| formula | space group | method | remark | theoretical energy gap [eV] | experiment |
|---|---|---|---|---|---|
| CuInP2Se6 | P31c | hybrid DFT (HSE06) | - | 1.65 | - |
| olivine LiScGeO4 | - | hybrid DFT (HSE06) | - | 5.96 | - |
| K9(CN2)4(N3) | P1, triclinic | hybrid DFT (HSE06) | - | 4.19 | - |
| WNBr3 | P-1, triclinic | r2SCAN+rVV10 | - | 1.55 | - |
| Ba2SeI2 | R-3m, rhombohedral | hybrid DFT (HSE06) | - | 3.56 | - |
| ZnBe2MoN4 | I-4 | hybrid DFT (HSE06) | - | 3.28 | - |
| Fe2SnS4 | I4, tetragonal | hybrid DFT (HSE06) | - | 2.08 | - |
| hexagonal WSi2 | P6222 | hybrid DFT (HSE06) | - | 0.43 | WSi2 (hexagonal, P6222): band gap = 0.4 eV (film, resistivity vs temperature) |
| Sr4Mn4O11 | Cm, monoclinic | r2SCAN+U | - | 1.16 | - |
| SrZrN2 | P4/nmm, tetragonal | hybrid DFT (HSE06) | - | 2.35 | - |
| chalcopyrite AgGaS2 | - | HSEsol | - | 2.18 | band gap = 2.56 eV |
| ErCl3 | P6_3/mcm, hexagonal | hybrid DFT (HSE06) | 4f levels left out | 4.83 | - |
| KSiF5·H2O | Cmme | hybrid DFT (HSE06) | - | 9.22 | - |
| Mn6Pt9Cu2Ga2 | P4mm, tetragonal | DFT (r2SCAN) | - | 0.00 | - |
| Sr3SnSe4 | Fmm2 | hybrid DFT (HSE06) | - | 1.72 | - |
| K3InAs2 | Ibam, orthorhombic | hybrid DFT (HSE06) | - | 1.29 | - |
| NaVF3 | Pnma | hybrid DFT (HSE06) | - | 3.59 | - |
| high-temperature V3O5 | C2/c | DFT (r2SCAN) | - | 0.00 | V3O5 (semiconducting low-temperature phase, P2/c): optical gap = 0.62 eV (single crystal, 296 K, direct-transition plot, approximate, reflectance) |
| LaPtIn | Pnma, orthorhombic | DFT (r2SCAN) | - | 0.00 | LaPtIn (P-62m): band gap = 0 eV (a metal, no gap) |
| Li2SnS3 | C2/c | DD-RSH-CAM with spin-orbit coupling | - | 2.80 | band gap = 2.38 eV |
| beta-Rb2C2O4 | - | hybrid DFT (HSE06) | - | 4.75 | - |
| Cu2TiBr6 | C2/m, monoclinic | hybrid DFT (HSE06) | - | 1.75 | - |
| LaCuMgSe3 | Cmcm, orthorhombic | HSEsol | - | 1.68 | - |
| V2O5 | C2/m, monoclinic | hybrid DFT (HSE06) | - | 3.59 | V2O5 (orthorhombic alpha-V2O5, Pmmn): optical gap = 2.47 eV (powder, UV-Vis absorption) |